MS2 predicts that a (110)-oriented zinc-blende gallium arsenide surface (space group F-43m) (16.3 Å thick layer) has an ionization potential of 5.11 eV. Measurements on it find an ionisation energy of 5.4 eV (single crystal, (110) face, cleaved surface, photoelectric yield spectra).
DFT (LDA) gives an isolated sheet of ε-gallium selenide (layer count 2) an ionization potential of 5.67 eV. Measurements on GaSe (P-6m2) find an ionisation energy of 5.4 eV (ultraviolet photoemission in ultrahigh vacuum).
DFT (LDA) predicts that a (10-10)-oriented Sc2InAl3N6 surface (space group P31m) (9.8 Å thick layer) has an ionization potential of 4.59 eV.
DFT-PBEsol gives the (010) surface of HfZrO4 (space group P21/m) (7.1 Å film) an ionization potential of 5.85 eV.
DFT-HSE06 predicts that a (110)-oriented cubic aluminum arsenide surface (14.1 Å thick layer) has an ionization potential of 5.81 eV. Measurements on AlAs (F-43m) find an ionisation energy of 6 eV.
DFT-PBEsol predicts that the (110) surface of zinc-blende GaP (space group F-43m) (3.8 Å film) has an ionization potential of 5.57 eV. Experiment gives the (110) surface of GaP (F-43m) an ionisation energy of 5.95 eV ((110) face).
DFT-HSE06 gives an isolated sheet of α-germanium monosulfide (layer count 2) an ionization potential of 5.33 eV. When GeS (orthorhombic (GeS-type, Pnma)) is measured, the ionisation energy is 5.7 eV (photoemission).
r2SCAN+D3(BJ)-ATM gives the (100) surface of Li2MgZrO4 (space group I-4m2) (8.4 Å film) an ionization potential of 5.52 eV.
DFT-PBEsol predicts that the (11-20) surface of ScInN2 (space group R-3m) (8.1 Å film) has an ionization potential of 3.99 eV.
PBE+D3(BJ) gives an isolated sheet of WMoSe4 (space group Pmmn) (layer count 2) an ionization potential of 4.99 eV.
PBE0@PBE predicts that a (010)-oriented InGa4AlN6 surface (space group Cm) (9.8 Å thick layer) has an ionization potential of 7.20 eV.
HSE06@PBE predicts that a (11-20)-oriented SbPbAsO6 surface (space group P312) (7.8 Å thick layer) has an ionization potential of 8.33 eV.
SCAN predicts that a (11-20)-oriented Sc3AlN4 surface (space group R-3m) (4.7 Å thick layer) has an ionization potential of 3.52 eV.
PBE+D3 predicts that the (11-20) surface of HgCdSeTe (space group R3m) (9.1 Å film) has an ionization potential of 5.26 eV.
DFT-PBE gives the (100) surface of MgZn2S2Se (space group I-4m2) (8.0 Å film) an ionization potential of 6.00 eV.
PBE0@PBE predicts that the (11-20) surface of CdBeSeTe (space group P3m1) (10.4 Å film) has an ionization potential of 6.39 eV.
DFT-PBE gives a (010)-oriented orthorhombic KCNS surface (13.1 Å thick layer) an ionization potential of 5.95 eV.
DFT-PBEsol predicts that a (110) thin film of aluminum antimonide (thickness ≈ 9 Å, As substituted for the outermost Sb) has an ionization potential of 5.03 eV.
DFT-r2SCAN gives a sheet of HfZrS3Te (space group Cm) (2 layers) (remark: doubtful) an ionization potential of 5.18 eV.
DFT-PBEsol gives a (10-10)-oriented wurtzite cadmium telluride surface (4.0 Å thick layer) an ionization potential of 5.33 eV. When CdTe (F-43m) is measured, the ionisation energy is 5.72 eV.
PBEsol+D3 predicts that a neutral Sb antisite on the Bi site (site 1 of 3) in a sheet of Bi3SbTe6 (20-atom supercell) has an ionization potential of 5.30 eV.
DFT-PBEsol gives a (11-20)-oriented Be2BiI surface (space group P3m1) (8.2 Å thick layer) (remark: doubtful: the cells may differ in a second way, such as a distortion that only some of them made, so their differences needn't come from the stated change) an ionization potential of 4.18 eV.
DFT-PBE predicts that the (010) surface of monoclinic LiYO2 (space group P21/c) (9.1 Å film) has an ionization potential of 4.60 eV.
DFT-r2SCAN predicts that the (11-20) surface of In2NP (space group R3m) (7.6 Å film) has an ionization potential of 5.35 eV.
DFT-r2SCAN gives a sheet of Ga2SeS (space group P3m1) (3 layers) (remark: doubtful) an ionization potential of 5.88 eV.
DFT-PBEsol gives a (010)-oriented CsBaI3 surface (space group Pnma) (10.5 Å thick layer) an ionization potential of 5.80 eV.
HSE06@PBE gives a (11-20)-oriented GaAlO3 surface (space group R3c) (9.7 Å thick layer) an ionization potential of 8.37 eV.
PBE+D3 gives a (11-20)-oriented SnSiGe2 surface (space group R3m) (6.2 Å layer with hydrogen surface passivation) an ionization potential of 4.70 eV.
revPBE+D3(BJ) predicts that a (11-20) film of CsRbI2 (about 11 Å thick ({110} on the underlying cubic axes)) has an ionization potential of 5.11 eV.
DFT-r2SCAN predicts that a (11-20)-oriented In5P3Sb2 surface (space group R3m) (8.7 Å thick layer) has an ionization potential of 5.12 eV.
DFT-HSE06 predicts that an isolated sheet of MgSn3O4 (space group Pmm2) (layer count 2) (remark: doubtful) has an ionization potential of 5.18 eV.
vdW-DF-cx predicts that a sheet of 1T-SnSe2 (space group P-3m1) (4 layers) has an ionization potential of 5.95 eV.